Simulation summary

compound  space group  case  method  remark  result  experiment
HT-copper(I) cyanide  R3m  keeping the AgCN lattice  r2SCAN+D3(BJ)  -  bulk modulus B0 6 GPa  -
InMnOSe  P4/nmm  -  r2SCAN+rVV10  -  magnetization M 0.97 μB/atom  -
indium monosulfide  Pnnm  -  PBEsol  doubtful: it relaxed to a cell whose proportions differ from the given one's by over 8%  hole conductivity effective mass (directional harmonic mean) 0.314 m₀  -
Zr2NbSe2Te4  P3m1  -  r2SCAN+D3(BJ)  -  electronic DOS in a window of about ±0.2 eV centered on the Fermi energy 0.406 states/eV per atom  -
Sr2IrCoSi2 (strontium iridium cobalt silicide)  P-4m2  -  MS-PBEl  -  electronic DOS in a window of about ±0.2 eV centered on the Fermi energy 0.515 states/eV per atom  -
Ge4SSe2Te  P4/mmm  -  HSE06  doubtful: it includes the strain energy of another functional's geometry  formation enthalpy -0.08 eV atom⁻¹  -
Hf-Nb-In compound Hf2NbIn  Cmcm  -  r2SCAN  -  electronic DOS in a window of about ±0.2 eV centered on the Fermi energy 0.849 states/eV per atom; arithmetic mean of the Voigt and Reuss shear moduli 50.19 GPa; polycrystalline Young's modulus (Hill) 132.4 GPa; νH 0.319; longitudinal sound velocity vl (polycrystalline) 4.077 km/s; aggregate shear-wave velocity VS 2.101 km/s  -
CdZn3Se2Te2  R3m  -  PBEsol  -  hole conductivity effective mass (directional harmonic mean) 0.183 m₀  -
HfTi3C4 (hafnium titanium carbide)  Pmmm  -  PET-MAD-S 1.6 (machine-learned potential)  -  atomic volume 11.7 Å³ per atom  -
RbTe (rubidium telluride)  Pbam  +1.6% strain applied along the [100] axis  PBEsol  -  hole conductivity effective mass (directional harmonic mean) 0.557 m₀; strain-induced change in total energy 0.507 meV/atom; σ (uniaxial, tension positive) 0.277 GPa  -
Mn4GaGe3 (manganese gallium germanide)  R3  -  r2SCAN  doubtful: it includes the strain energy of another functional's geometry  formation enthalpy -0.06 eV atom⁻¹  -
Cs3Na6SbAs2O12  I222  -  HSE06  -  computed bandgap 4.63 eV  -
Cr-Fe compound Cr3Fe5  Cmmm  (001) plane strained biaxially by -2%  r2SCAN  doubtful  magnetization M 0.73 μB/atom  -
Pb2Zn5S5Se2  R3m  -  PBEsol  -  computed lowest direct bandgap 1.114 eV  -
In2GaSe2S  P3m1  P = 0.5 GPa  SevenNet-l3i5+D3(BJ) (machine-learned potential)  -  atomic volume 26.4 Å³ per atom  -
GeSi4  I41/amd  -  GFN1-xTB (tight binding)  -  atomic volume 22.4 Å³ per atom  -
CsKNaYCl6  F-43m  -  PET-OMAD-S (machine-learned potential)  without LO-TO splitting  highest-frequency Γ mode without LO–TO splitting 288 cm⁻¹  -
orthorhombic silicon disulfide  Ibam  (010) plane strained biaxially by -3%  HSE06+D3  -  E_onset (α = 10 μm⁻¹) 5.228 eV; reflectance at 589 nm 11.88 %; real refractive index (589 nm) 2.052; optical extinction coefficient at a wavelength of 589 nm 0.000; real refractive index (193 nm) 2.842; optical extinction coefficient at a wavelength of 193 nm 0.346  -
C11H12FIN4O3  P1  P = 0.5 GPa  vdW-DF3-opt1  -  electron effective mass m* 1.81 m₀  -
C6H10Br2HgN2S4  P-1  at 6 GPa  PBEsol+D3(BJ)  -  computed bandgap 2.57 eV  -
Cs2CuAuCl6  I4/mmm  -  HSE06  -  atomic volume 30.6 Å³ per atom  -
Pb2ZrSnO6 (lead zirconium tin oxide)  Pmm2  -  GW (G0W0@PBEsol)  -  computed bandgap 3.57 eV  -
RuTiTaO6  P42nm  -  r2SCAN  -  lattice parameter a 4.723 angstrom; cell parameter along the c axis 8.907 angstrom; crystallographic density Dx 7.119 g/cm^3; nearest-neighbor distance averaged over all atoms 1.972 angstrom; minimum first-shell distance around Ta 1.967 angstrom; d_max from Ta to its first coordination shell 2.017 angstrom  -
KCdCrBr6  P312  -1% biaxial strain in the (0001) plane  DD-PBE0  -  maximum spin magnetic moment on a single atom 3.048 Bohr magnetons  -
Y3Fe2Au  P4/mmm  -  PET-OMat-S (machine-learned potential)  -  bulk modulus B0 72 GPa  -
LiAg2TaSe4 (lithium silver tantalum selenide)  P222  -  PBEsol  -  atomic volume 25.0 Å³ per atom  -
Ba3ZnP2O  P4/mmm  P = 4.5 GPa  ωB97X  -  computed lowest direct bandgap 5.570 eV  -
W-Ni compound WNi7  Fm-3m  -  PBEsol  -  electronic DOS in a window of about ±0.2 eV centered on the Fermi energy 1.055 states/eV per atom; spin polarization ratio near the Fermi energy -28.29 %; maximum spin magnetic moment on a single atom 0.591 Bohr magnetons  -
wolframite-type gallium tantalate  -  +2% biaxial strain parallel to (010), zero out-of-plane strain  DD-RSH-CAM  -  computed bandgap 6.18 eV  unstrained GaTaO4 (P2/c): band gap = 4.61 eV (powder, diffuse reflectance)
Ta-Cr compound Ta8Cr  I4/mmm  -  MACE-MPA-0 (machine-learned potential)  -  atomic volume 17.5 Å³ per atom  -
MnGaAl3  Imma  +1.5% biaxial strain in the (001) plane  r2SCAN  -  magnetization M 0.31 μB/atom  -
FeNi2Co9N3  P-3m1  -  revTPSS  -  magnetization M 1.19 μB/atom  -